{"formula": "Ag2CsNaTe2", "sg": "C2/m", "xc": "r2SCAN+rVV10", "volume [Å³/atom]": 31.3}
{"formula": "LuO2Rb", "sg": "R-3m", "xc": "r2SCAN", "volume [Å³/atom]": 16.2, "measured": "volume = 15.98 Å³/atom (diffraction)"}